Calculated properties

Within r²SCAN, Lu2TiO5 [C2/c] (remark: has imaginary modes; without LO-TO splitting) is found to have a highest zone-center phonon frequency of 719 cm⁻¹. ZnSiP [Cm] was studied in r2SCAN+rVV10 (remark: without LO-TO splitting), where its highest zone-center phonon frequency equals 491 cm⁻¹. MgZnS2 [P3m1] was studied in r²SCAN (remark: without LO-TO splitting), where its highest zone-center phonon frequency equals 366 cm⁻¹. ZnMnGeO4 [Pnma] was studied in r2SCAN+U (remark: without LO-TO splitting), where its highest zone-center phonon frequency equals 770 cm⁻¹. ζ-CoZn13 was studied in r²SCAN (remark: has imaginary modes; without LO-TO splitting), where its highest zone-center phonon frequency equals 265 cm⁻¹. Within r²SCAN, Ag3VO4 (silver orthovanadate) [C2/c] (remark: without LO-TO splitting) is found to have a highest zone-center phonon frequency of 819 cm⁻¹. As measured, it has a highest zone-centre phonon of 822 cm⁻¹ (powder, 295 K, Raman spectroscopy). BaZn2(BO3)2 [P-1] was studied in r²SCAN (remark: without LO-TO splitting), where its highest zone-center phonon frequency equals 1299 cm⁻¹. Within r2SCAN+rVV10, AgHg2BSe4 [I-4] (remark: without LO-TO splitting) is found to have a highest zone-center phonon frequency of 542 cm⁻¹. Within r2SCAN+rVV10, SbAsS3 [Pnma] (remark: has imaginary modes; without LO-TO splitting) is found to have a highest zone-center phonon frequency of 378 cm⁻¹. Within r²SCAN, BaSr(CO3)2 [C2/c] (remark: without LO-TO splitting) is found to have a highest zone-center phonon frequency of 1476 cm⁻¹. L12 ScRh3 was studied in r²SCAN (remark: without LO-TO splitting), where its highest zone-center phonon frequency equals 239 cm⁻¹. spinel cobalt(II) chromite was studied in PBEsol+U (remark: without LO-TO splitting), where its highest zone-center phonon frequency equals 664 cm⁻¹. Experimentally, it has a highest zone-centre phonon of 688 cm⁻¹ (at 300 K, by Raman spectroscopy). low-temperature libethenite (dicopper hydroxide phosphate) was studied in r²SCAN (remark: without LO-TO splitting), where its highest zone-center phonon frequency equals 3622 cm⁻¹. In the lab, Cu2(PO4)(OH) (Pnnm) shows a highest zone-centre phonon of 3470 cm⁻¹ (powder, FTIR transmission). Within r2SCAN+rVV10, C10H12O14Y2 [P-1] (remark: without LO-TO splitting) is found to have a highest zone-center phonon frequency of 3480 cm⁻¹. K2PbO3 (potassium metaplumbate) [Cmc2_1] was studied in r²SCAN (remark: without LO-TO splitting), where its highest zone-center phonon frequency equals 595 cm⁻¹. LaIrSbO6 [P312] was studied in PBEsol+U (remark: without LO-TO splitting), where its highest zone-center phonon frequency equals 665 cm⁻¹. Within r²SCAN, Zr5Sn3Se [P6_3/mcm] (remark: without LO-TO splitting) is found to have a highest zone-center phonon frequency of 278 cm⁻¹. Within r²SCAN, MgHgS2 [Pmc2_1] (remark: without LO-TO splitting) is found to have a highest zone-center phonon frequency of 347 cm⁻¹. S2O5F2 [P-42_1c] was studied in r2SCAN+rVV10 (remark: without LO-TO splitting), where its highest zone-center phonon frequency equals 1515 cm⁻¹. Within PBEsol+U, CuMnO3 [P-1] (remark: without LO-TO splitting) is found to have a highest zone-center phonon frequency of 679 cm⁻¹. Within r²SCAN, LiCaSb [Pnma] (remark: without LO-TO splitting) is found to have a highest zone-center phonon frequency of 361 cm⁻¹. Within r²SCAN, LaB2C2 [P4/mbm] (remark: without LO-TO splitting) is found to have a highest zone-center phonon frequency of 1284 cm⁻¹. Within r²SCAN, Zr2Pt2InSb [I-42d] (remark: without LO-TO splitting) is found to have a highest zone-center phonon frequency of 223 cm⁻¹. Ca4BiPO [I4mm] was studied in r²SCAN (remark: without LO-TO splitting), where its highest zone-center phonon frequency equals 378 cm⁻¹. Within r2SCAN+U, Cr2ReO6 [P4_2/mnm] (remark: without LO-TO splitting) is found to have a highest zone-center phonon frequency of 806 cm⁻¹. PtGeO4 [C2/m] was studied in r2SCAN+rVV10 (remark: without LO-TO splitting), where its highest zone-center phonon frequency equals 635 cm⁻¹. MgV3O9 [C2/c] was studied in r²SCAN (remark: has imaginary modes; without LO-TO splitting), where its highest zone-center phonon frequency equals 992 cm⁻¹. CdSnSb2 [I-42d] was studied in r2SCAN+rVV10 (remark: without LO-TO splitting), where its highest zone-center phonon frequency equals 183 cm⁻¹. Within r²SCAN, La2Pd2O7 [Fd-3m] (remark: without LO-TO splitting) is found to have a highest zone-center phonon frequency of 575 cm⁻¹. Sr2RuO5 [Pnma] was studied in r²SCAN (remark: has imaginary modes; without LO-TO splitting), where its highest zone-center phonon frequency equals 748 cm⁻¹. Within r²SCAN, Mg2MnIn3S8 [C2/m] (remark: without LO-TO splitting) is found to have a highest zone-center phonon frequency of 363 cm⁻¹. cubic double perovskite Ba2ScTaO6 was studied in r²SCAN (remark: without LO-TO splitting), where its highest zone-center phonon frequency equals 812 cm⁻¹.